Simulation summary

When SrLa₂Ni₂O₇ [I4/mmm] is calculated with PBE+U, the lattice constant a is 3.882 Å and the lattice constant c is 20.35 Å.
We ran GW (G0W0 from PBE) on 2H-SiC [P63mc] (-1% uniaxial strain along [11-20]) and found that its calculated band gap is 3.03 eV. Measurements on unstrained SiC (2H, P63mc) find a band gap of 3.2 eV.
We ran r2SCAN on HfZr2NbN4 [Cmmm] (remark: doubtful: it includes the strain energy of another functional's geometry) and found that its formation energy is -1.79 eV/atom.
When Mg₂HfTiO₆ [P4/mmm] is calculated with PBEsol (remark: doubtful), the hole mass (harmonic mean over directions) is 1.611 m_e.
We ran PBE on AlB5N6 [P3m1] (+2% uniaxial strain along [1-100]) and found that its volume is 6.8 Å³/atom.
We ran revPBE on ZrSi₂ [Cmcm] (+1% biaxial strain in the (001) plane, other dimensions held) and found that its density of states within about 0.2 eV of the Fermi level is 0.235 states/eV per atom.
We ran HSE06@PBE on MgZnO₂ [Pmn2₁] (+2% biaxial strain in the (001) plane) and found that its calculated band gap is 3.66 eV. As measured, Mg0.5Zn0.5O (alloy) has a band gap of 4.5 eV (film, metastable solid solution).
We ran r2SCAN on Zn₅Hg₂SeTe₆ [Imm2] and found that its calculated band gap is 0.81 eV.
When K₂Mn₆O₁₃ [C2/m] is calculated with PBE+U, the largest spin moment on one atom is 3.360 μB.
When TaNbGe [P3m1] is calculated with LDA, the density of states within about 0.2 eV of the Fermi level is 0.516 states/eV per atom and the mean Fermi velocity is 4.711 10⁵ m/s.
When L10 AuAg [P4/mmm] (+1% biaxial strain in the (100) plane, other dimensions held) is calculated with LDA (VWN), the calculated band gap is 0.00 eV.
We ran LDA (VWN) on Ag₅CuSn₆ [P-3m1] and found that its density of states within about 0.4 eV of the Fermi level is 0.336 states/eV per atom.
When Ti₂SiGe [P2/m] (+1.5% biaxial strain in the (001) plane) is calculated with PBEsol, the density of states within about 0.2 eV of the Fermi level is 0.569 states/eV per atom, the energy relative to the unstrained cell is 5.364 meV/atom and the mean in-plane stress, positive in tension is 3.756 GPa.
We ran PBEsol on zinc-blende GeC (remark: doubtful: it includes the strain energy of another functional's geometry) and found that its formation energy is 0.41 eV/atom.
When Ge₃Hf₃N₈ [P-6] is calculated with PBEsol, the hole mass (harmonic mean over directions) is 1.216 m_e.
When ScInO₃ [Cc] is calculated with MACE-MPA-0 (machine-learned potential), the lowest optical phonon at the zone centre (negative if imaginary) is 89.25 cm⁻¹.
We ran PBE+D3(BJ) on GaTe [P6₃/mmc] (on the lattice of GaSe) and found that its mean distance to the nearest neighbour is 2.469 Å and its mean distance from the Te site to its 3 nearest neighbours is 2.579 Å.
We ran SevenNet-l3i5 (machine-learned potential) on NbW [Pm-3m] and found that its shear modulus (Hill average) is 55.22 GPa, its Young's modulus (Hill average) is 154.3 GPa and its energy relative to the Cmmm structure is -41.99 meV/atom.
We ran SevenNet-l3i5 (machine-learned potential) on PbCd₃Se₂Te₂ [Pm] (-0.8% biaxial strain in the (010) plane) and found that its energy relative to the unstrained cell is 0.645 meV/atom and its mean in-plane stress, positive in tension is -0.359 GPa.
We ran TPSS on AcN [P6₃mc] (+0.75% biaxial strain in the (0001) plane) and found that its volume is 25.0 Å³/atom.
We ran PBE on SnSi₇ [P-43m] (+1% biaxial strain in the (001) plane) (remark: without LO-TO splitting) and found that its highest zone-center phonon is 465 cm-1.
We ran HSE06@PBE on rock-salt ZnO [Fm-3m] and found that its calculated band gap is 2.44 eV. Experimentally, ZnO (wurtzite, P63mc) has a band gap of 3.37 eV (bulk).
We ran PBE on a 2D form of FeS and found that its work function is 4.87 eV.
When Li₅SbO₅ [C2/m] is calculated with r2SCAN, the hole mass (harmonic mean over directions) is 1.371 m_e.
We ran PBEsol on IrNi₂CuAl₂ [P-4m2] and found that its density is 7.938 g/cm³, its mean distance to the nearest neighbour is 2.431 Å, its lattice constant a is 4.148 Å, its lattice constant c is 5.192 Å and its mean distance from the Ni site to its 10 nearest neighbours is 2.671 Å.
When Ag₃Ga₄ [I4/mmm] is calculated with LDA, the calculated band gap is 0.00 eV.
When HfTiSi₄ [F222] is calculated with PET-OMat-S (machine-learned potential) (remark: without LO-TO splitting), the highest zone-center phonon is 385 cm-1.
When MoSSe [P6₃mc] (-0.8% uniaxial strain along [1-100]) is calculated with PBE+D3(BJ) (remark: without LO-TO splitting), the highest zone-center phonon is 439 cm-1. Measurements on MoSSe (Janus 2H-type monolayer, P3m1) find a highest zone-centre phonon of 444 cm⁻¹ (monolayer, 10 K, Raman).
When BiYO2Te [I4mm] is calculated with HSE06, the calculated smallest direct gap is 2.375 eV.
We ran SevenNet-l3i5 (machine-learned potential) on Cr₂B [I4/mcm] and found that its volume is 9.4 Å³/atom. In experiments on it, the volume is 9.67 Å³/atom (diffraction).
When LiNbO3-type MgTiO₃ [R3c] is calculated with MACE-MPA-0 (machine-learned potential) (remark: without LO-TO splitting), the highest zone-center phonon is 787 cm-1. Experiment gives MgTiO3 (R-3) a highest zone-centre phonon of 714 cm⁻¹ (powder, 293 K, Raman spectroscopy).
We ran PET-OMAD-S (machine-learned potential) on CuIn₄ [I4/mmm] (-3% uniaxial strain along [100]) and found that its volume is 21.9 Å³/atom.